HSE06 hybrid DFT predicts that the $\mathrm{Ag_{Pd}}$ defect in LaPdP (#194) (1 in 8) (remark: doubtful: it includes the strain energy of another functional's geometry) has a ΔE$_{sub}$ of 1.95 eV.
r2SCAN+SOC predicts that the (001) surface of Pt2Pd5 (C2/m) (12.2 Å film) has a vacuum work function of 4.81 eV.
r2SCAN meta-GGA gives Sr$_{2}$Mg$_{2}$ZnCu$_{3}$Si$_{4}$ (#8) a volume per atom of 18.6 Å3/atom.
HSE06+D3(BJ) gives the $\mathrm{Pb_{Ga}}$ defect (site 1 of 8) in Ga$_{8}$TeSe$_{5}$S$_{2}$ (#6) (1 in 32) (remark: doubtful: it includes the strain energy of another functional's geometry) a ΔE$_{sub}$ of 2.21 eV.
PBEsol+DMFT gives Fe$_{13}$Ir$_{3}$ (#123) a max. long-lived d moment (PM state) of 2.331 Bohr magnetons and a maximum equal-time d-shell moment of 2.640 Bohr magnetons.
DFT (PBEsol) predicts that Cs$_{2}$CoSe$_{2}$F (#164) (remark: doubtful) has a harmonic mean of the directional hole effective masses of 2.056 m_e.
DFT (PBEsol) gives a neutral In vacancy (site 2 of 2) in ScInO3 (R3) (40-atom cell) a theoretical width of the largest electronic gap close to E$_{F}$ of 2.897 eV and a theoretical HOMO-LUMO energy gap ΔE$_{HL}$ of 0.095 eV.
MACE-MPA-0 (machine-learned potential) gives the (11-20) surface of CaSn2Te3 (P-3m1) (6.7 Å film) a γ$_{surf}$ of 0.44 J/m².
SevenNet-0 (machine-learned potential) predicts that the neutral $\mathrm{Mg_{Au}}$ defect (4-fold site) in Sr$_{2}$MgAu$_{3}$Al$_{4}$ (#115) (30-atom cell, from the pure elements) has a defect formation enthalpy ΔH$_{f}$ of 1.36 eV.
optB88-vdW gives IrNi$_{5}$ (#38) a mean density of states in a window of roughly ±0.4 eV centred on E$_{F}$ of 1.632 states/eV per atom, a spin polarization near the Fermi level of -45.16 % and a maximum local spin moment of 0.742 Bohr magnetons.
r2SCAN meta-GGA gives SrCaSn (#216) a volume per atom of 39.4 Å3/atom. In experiments on SrCaSn (Pnma), the volume is 35.12 Å³/atom (diffraction).
HSE06 hybrid DFT predicts that Cd$_{3}$Zn$_{3}$Se$_{5}$Te (#156) has a theoretical width of the largest electronic gap close to E$_{F}$ of 1.383 eV and a theoretical HOMO-LUMO energy gap ΔE$_{HL}$ of 1.383 eV.
r2SCAN meta-GGA predicts that the neutral $\mathrm{Rh_{Ga}}$ defect (next to 3 Pd, 2 Rh and 6 Ti) in Ti$_{2}$RhPdGa$_{2}$ (#187) (36-atom cell) has an average outward breathing displacement of the defect's nearest neighbours of -0.017 angstrom and a maximum host-atom displacement Δr$_{max}$ of 0.139 angstrom.
HSE06 hybrid DFT predicts that HfTi$_{7}$C$_{2}$N$_{2}$ (#25) has a mean density of states in a window of roughly ±0.4 eV centred on E$_{F}$ of 0.392 states/eV per atom.
r2SCAN meta-GGA gives a Bi-for-S substitution (site 3 of 3) in Y3MnAlS7 (P6_3, No. 173) (site fraction 1/14) (remark: not the ground state) a theoretical width of the largest electronic gap close to E$_{F}$ of 0.608 eV and a theoretical HOMO-LUMO energy gap ΔE$_{HL}$ of 0.608 eV.
HSE06 hybrid DFT gives BaAu$_{2}$O$_{2}$ (#141) a cell length a of 6.074 angstrom and a cell length c of 10.49 angstrom.
r2SCAN meta-GGA gives the $\mathrm{Ca_{Sr}}$ defect in Sr$_{2}$H$_{3}$NO$_{6}$ (#189) (1 in 4) a ΔE$_{sub}$ of 0.14 eV.
DFT (PBEsol) predicts that the (10$\bar{1}$0) facet of Hf$_{2}$NbC$_{3}$ (#164) (5.6 Å film) has a γ$_{surf}$ of 3.77 J/m².
MS0 predicts that the (100) surface of Nb2Se (C2/m) (20.8 Å film) has a mean density of states in a window of roughly ±0.2 eV centred on E$_{F}$ of 0.534 states/eV per atom.
r2SCAN meta-GGA gives Pb substituting for Au in AuCl (I41/amd) (1 in 16) a cell length a of 6.982 angstrom, a cell length c of 8.681 angstrom and a ⟨d⟩ from the doped site to its 2 NNs of 2.840 angstrom.
HSE06 hybrid DFT predicts that the $\mathrm{Hf_{Sc}}$ defect in Mg$_{3}$Sc$_{3}$Rh$_{2}$ (#189) (1 in 9) has a mean density of states in a window of roughly ±0.4 eV centred on E$_{F}$ of 0.504 states/eV per atom.
PET-OMat-S (machine-learned potential) gives the $\mathrm{Cu_{Pt}}$ defect (site 1 of 2) in RhPt$_{3}$ (#123) (under +2.4% of biaxial strain in the (001) plane, 1 in 24) a ΔE$_{sub}$ of -0.22 eV.
MACE-MPA-0 (machine-learned potential) gives a neutral Ag vacancy in AgCu4In (F-43m) (24-atom cell, from the pure elements) a defect formation enthalpy ΔH$_{f}$ of 0.78 eV.
DFT-LDA gives the (110) surface of Mg2NbPd3 (P4/mmm) (6.2 Å film) a vacuum work function of 4.34 eV.